First-principles data

| formula | symmetry | functional | result | expt. |
|---|---|---|---|---|
| post-perovskite manganese(III) oxide | - | r²SCAN+U | volume 10 Å³/atom | Mn2O3 (Ia-3): volume 10.48 Å³/atom (diffraction) |
| Ca3NiMn6O16 | Cm | r2SCAN | shear modulus G 57 GPa; Young's modulus 145 GPa | - |
| CaPbTi2O6 | I4mm | r2SCAN | crystallographic density Dx 5.85 g/cm3; energy relative to competing phases 36 meV/atom; crystal binding energy relative to isolated atoms 6.09 eV/atom | - |
| KSi3AsSe5 | Cm | HSE06 | calculated min. direct gap 2.39 eV | - |